Calculated properties

With vdW-DF-cx, we obtain for the (1 1 0) face of LaBi₂ (space group Cmce) (6.9 Å thin film) a computed VBM–CBM gap of 0.0 eV.
With PBEsol, we obtain for a chlorine atom occupying a sulfur lattice site (Cl_S) (next to 3 Ta) in TaMoS₄ (space group P6̄m2) (6.25% Cl doping, -1% biaxial strain in the (0001) plane) a density of states within about 0.4 eV of the Fermi energy of 0.241 states/eV per atom.
With HSE06@PBE, we obtain for the (001) surface of rutile HfO2 (space group P42/mnm) (4.8 Å film) a conduction band minimum below the vacuum level of 1.9 eV. Experimentally, HfO2 (phase not stated) has an electron affinity of 2.7 eV.
With PBEsol, we obtain for a gold atom occupying a cobalt lattice site (Au_Co) in Fe₂CoNi (space group P4/mmm) (Au doping level: 25%) a density of states within about 0.4 eV of the Fermi energy of 0.957 states/eV per atom, a DOS spin polarization near EF of -34.49 %, a total spin moment per cell of 27.33 Bohr magnetons and a highest spin magnetic moment among all atomic sites of 2.554 Bohr magnetons.
Calculations on a neutral barium vacancy (V_Ba) (4-fold site) in Ba₃Au₂ (space group R3̄) (Ba-rich limit, 30-atom supercell) with PBE (remark: doubtful: it includes the strain energy of another functional's geometry) yield a defect formation energy of 1.9 eV.
With revPBE, we obtain for an isolated sheet of SnPtSe₄ an IP of 5.3 eV.
With PBE, we obtain for the (010) surface of InGaN2 (space group Pmc21) (17.7 Å film) a computed VBM–CBM gap of 0.4 eV. In the lab, In0.5Ga0.5N (alloy, wurtzite, P63mc) shows a band gap of 1.75 eV (film, 295 K, optical absorption).
Calculations on an indium atom occupying a germanium lattice site (In_Ge) in ordered Ge₀.₅Si₀.₅O₂ (space group C222₁) (1-in-4 replacement) with PBEsol (remark: doubtful) yield a total spin moment per cell of 1 Bohr magnetons.
Calculations on Sc₂TaNbO₈ (space group I4̄) with r2SCAN yield a computed VBM–CBM gap of 3.8 eV.
Calculations on the (1 0 0) face of FeCo₂Ni₂ (space group C2/m) (14.2 Å thin film) with PBEsol yield an average nearest-neighbor distance of 2.411 Å, a slab thickness between the outermost nuclei of 13.21 Å and a minimum nearest-neighbour distance of 2.356 Å.
With PET-MAD-S 1.6 (machine-learned potential), we obtain for SnPbSi₃Ge₅ (space group P1) a K0 of 63 GPa.
Calculations on the (1 0 0) face of CuInF₄ (space group C2/m) (6.9 Å thin film) with PET-MAD-S 1.6 (machine-learned potential) yield a surface energy σ of 1.0 J/m2.
Calculations on an isolated sheet of InGaSSe (space group R3m) (thickness of 3 layers) with PBE+D3(BJ) yield an electron effective mass of 0.17 mₑ.
Calculations on the (1 0 0) face of α-cristobalite SiO₂ (space group P4₁2₁2) (5.1 Å thin film) with PBE yield an average nearest-neighbor distance of 1.647 Å, a slab thickness between the outermost nuclei of 2.172 Å and a minimum nearest-neighbour distance of 1.633 Å.
With PBE0@PBE, we obtain for neutral gallium on the aluminum site (Ga_Al) (site 2 of 5) in GaAl₅As₆ (space group Cm) (36-atom host supercell) a computed largest spacing between adjacent energy levels near the Fermi level of 2.818 eV and a computed ε(lowest unoccupied) − ε(highest occupied) of 2.818 eV.
With r2SCAN+rVV10, we obtain for MoReSe₄ (space group Cm) a density of states within about 0.2 eV of the Fermi energy of 0.396 states/eV per atom.